DFT results

r2SCAN+rVV10 gives CuP15 (space group P-1) an electron effective mass along an axis tilted 17 degrees from [110] of 0.91 m_e, an electron effective mass along an axis tilted 20 degrees from [1−10] of 1.2 m_e and a m_e* at 2° from c of 1.4 m_e.

r2SCAN+rVV10 gives SrRa3Te4 (space group Cmmm) a m_e* along b of 0.38 m_e, an electron effective mass along [100] of 0.44 m_e and a conduction-band effective mass along c of 0.44 m_e.

r2SCAN+U+rVV10 gives CrCaTlCl6 (space group P-31c) an in-plane (ab) electron effective mass of 6.1 m_e and a conduction-band effective mass along c of 3.6 m_e.

r2SCAN+rVV10 gives C12H44Cl12In2N6O4 (space group P-1) an electron effective mass along [100] of 0.88 m_e, an electron effective mass at 5° from the normal to the ac plane of 1.6 m_e and a m_e* at 6° from c of 3.5 m_e.

r2SCAN+rVV10 predicts that ScAgCaTe3 (space group Cmcm) has an electron effective mass along [100] of 0.35 m_e, a m_e* along b of 1.9 m_e and a conduction-band effective mass along c of 2.0 m_e.

r2SCAN+rVV10 predicts that GdCsSeS (space group P-6m2) has an in-plane (ab) electron effective mass of 0.54 m_e and a conduction-band effective mass along c of 0.64 m_e.

r2SCAN+rVV10 predicts that MgAc2N2I2 (space group I4/mmm) has an in-plane (ab) electron effective mass of 0.66 m_e and a conduction-band effective mass along c of 0.37 m_e.

r2SCAN+rVV10 predicts that Bi2OSe2 (space group P4/nmm) has an in-plane (ab) electron effective mass of 0.14 m_e.

r²SCAN gives NaMnSb (space group P4/nmm) an in-plane (ab) electron effective mass of 1.1 m_e and a conduction-band effective mass along c of 1.2 m_e.

r2SCAN+U gives Ag2Mn(BO3)2 (space group R-3) an in-plane (ab) electron effective mass of 4.5 m_e.

r²SCAN gives Ra3Y4O9 (space group R32) an in-plane (ab) electron effective mass of 0.54 m_e and a conduction-band effective mass along c of 0.32 m_e.

r2SCAN+rVV10 gives SnInTmCl6 (space group P312) an in-plane (ab) electron effective mass of 1.4 m_e and a conduction-band effective mass along c of 1.5 m_e.

r²SCAN gives WErB4 (space group Pbam) a conduction-band effective mass along c of 0.39 m_e, an electron effective mass along [100] of 0.49 m_e and a m_e* along b of 0.77 m_e.

r²SCAN gives MgTl2KF5 (space group Immm) an electron effective mass along [100] of 0.42 m_e, a m_e* along b of 0.63 m_e and a conduction-band effective mass along c of 3.7 m_e.

r2SCAN+rVV10 predicts that C8H24Ge2InP (space group P-1) has an electron mass in a direction 14° away from the perpendicular to the b–c plane of 0.48 m_e, an electron effective mass along an axis tilted 20 degrees from [111] of 0.51 m_e and an electron effective mass at 19° from c* of 0.59 m_e.

r²SCAN gives Pu2ZnCuO8 (space group Cmmm) a m_e* along b of 1.3 m_e, an electron effective mass along [100] of 1.8 m_e and a conduction-band effective mass along c of 4.5 m_e.

r2SCAN+rVV10 gives In5AgS8 (space group C2) an electron effective mass at 6° from c* of 0.20 m_e, an effective electron mass at 6° to the a direction of 0.21 m_e and a m_e* along b of 0.23 m_e. As measured, In5AgS8 (alloy, Fd-3m) has an electron mass of 0.2 m_e (fit to temperature-dependent Hall data).

r2SCAN+rVV10 gives PuAgBr5 (space group C2/c) an electron effective mass along an axis tilted 10 degrees from [10−1] of 5.9 m_e, a m_e* along b of 11 m_e and an electron effective mass along an axis tilted 9 degrees from [101] of 13 m_e.

r2SCAN+U+rVV10 predicts that KCuFeCl5 (space group C2/c) has a m_e* at 2° from c of 1.3 m_e, a m_e* along b of 8.1 m_e and an electron mass in a direction 2° away from the perpendicular to the b–c plane of 14 m_e.

r²SCAN predicts that Sr2HCl2F (space group P-4m2) has an in-plane (ab) electron effective mass of 0.48 m_e and a conduction-band effective mass along c of 0.79 m_e.

r2SCAN+rVV10 gives Rb2Tl2SnCl6 (space group C2/m) a m_e* along b of 0.48 m_e, an electron effective mass at 10° from c* of 0.49 m_e and an effective electron mass at 10° to the a direction of 2.0 m_e.

r2SCAN+rVV10 gives Fr2Se2O5 (space group Cm) an electron effective mass along an axis tilted 21 degrees from [101] of 1.2 m_e, an electron effective mass along an axis tilted 14 degrees from [10−1] of 3.1 m_e and a m_e* along b of 15 m_e.

r2SCAN+rVV10 gives CBr3F (space group Pnma) a m_e* along b of 1.4 m_e, a conduction-band effective mass along c of 6.7 m_e and an electron effective mass along [100] of 12 m_e.

r²SCAN gives Ba3P2Se4O4 (space group P-1) an electron effective mass at 12° from the normal to the ac plane of 0.40 m_e, a m_e* at 11° from c of 0.79 m_e and an electron mass in a direction 10° away from the perpendicular to the b–c plane of 2.5 m_e.